First-principles data

Task: estimate the PET-MAD-S 1.6 (machine-learned potential) result for V16AlIn (space group C2/m).
Answer: bulk modulus B 147 GPa

Task: estimate the r²SCAN result for the neutral point defect C_i in rhombohedral Ge6C (space group No. 160) (C-rich case, periodic cell with 42 atoms).
Answer: defect formation enthalpy ΔH_f 1.0 eV

Task: estimate the r²SCAN result for a (11-20) surface slab of MgSc2Au4In (around 12 Å thick, {110} surface in the parent cubic setting, substitutional Al on the outermost In sites).
Answer: N(E) within ~0.2 eV of E_F 0.498 states/eV per atom

Task: estimate the PET-OMat-S (machine-learned potential) result for tetragonal Cr8Rh (space group No. 139).
Answer: formation energy from the elements 0.1 eV atom⁻¹

Task: estimate the HSE06+D3 result for a 2D slab of monoclinic Hf3TiS4Se4 (space group No. 8) (number of layers: 2).
Answer: valence band maximum below the vacuum level 6.2 eV

Q: What does TM give for a 2D slab of rhombohedral TiCr3Te8 (space group No. 166) (1 layer thick)?
A: The net magnetization is 0.7 μB per atom.

Q: What does r2SCAN+rVV10 give for the point defect Cl_S (4-fold site) in orthorhombic BaCo2S3 (space group No. 63) (1/12 substitution) (remark: doubtful: it includes the strain energy of another functional's geometry)?
A: The substitution energy is 0.4 eV.

Measurements on Ga3AlN4 (alloy, P63mc) find a band gap of 3.95 eV (film, 106 nm, 300 K, spectroscopic ellipsometry).
Task: estimate the PBE0@PBE result for the (010) surface of Ga3AlN4 (space group Cm) (4.7 Å film).
Answer: calculated minimum direct band gap 3.389 eV

Task: estimate the r²SCAN result for the point defect Si_Ga (4-fold site) in orthorhombic Ca2AgGa3Al4 (space group No. 21) (1/9 substitution).
Answer: N(E) within ~0.4 eV of E_F 0.240 states/eV per atom

Task: estimate the MACE-MPA-0 (machine-learned potential) result for orthorhombic NbW3Mo(010) (space group No. 42) (t_film = 4.5 Å).
Answer: surface energy σ 2.8 J/m^2

Q: What does MS0 give for tetragonal Cs2NiH4(100) (space group No. 139) (t_film = 15.2 Å)?
A: The CBM depth below vacuum is 1.6 eV.

Task: estimate the PBEsol result for Hf2PtNiSi2 (space group R3m).
Answer: m_e* 1.29 m0

Task: estimate the HSE06 result for the (110) surface of Ta5WMo4 (space group P4/mmm) (6.8 Å film) (remark: doubtful).
Answer: N(E) within ~0.2 eV of E_F 0.744 states/eV per atom

Q: What does r2SCAN+D3(BJ)-ATM give for the neutral point defect V_Cd (site 1 of 6) in trigonal ordered Cd0.75Zn0.25S (space group No. 156) (48-atom host supercell) (remark: doubtful: the moment doesn't fit the electron count, so bands are partly filled on this k-mesh)?
A: The total spin moment per cell is 0.705 μB and the largest single-site spin moment (m_max) is 0.142 μB.

Task: estimate the MACE-MPA-0 (machine-learned potential) result for trigonal Ni3Au2CuSn6(11-20) (space group No. 162) (t_film = 3.5 Å).
Answer: surface energy σ 0.7 J/m^2

Task: estimate the HSE06 result for monoclinic MgZn3SeTe3 (space group No. 8).
Answer: calculated minimum direct band gap 1.915 eV and m_h* (harmonic average over directions) 0.315 m0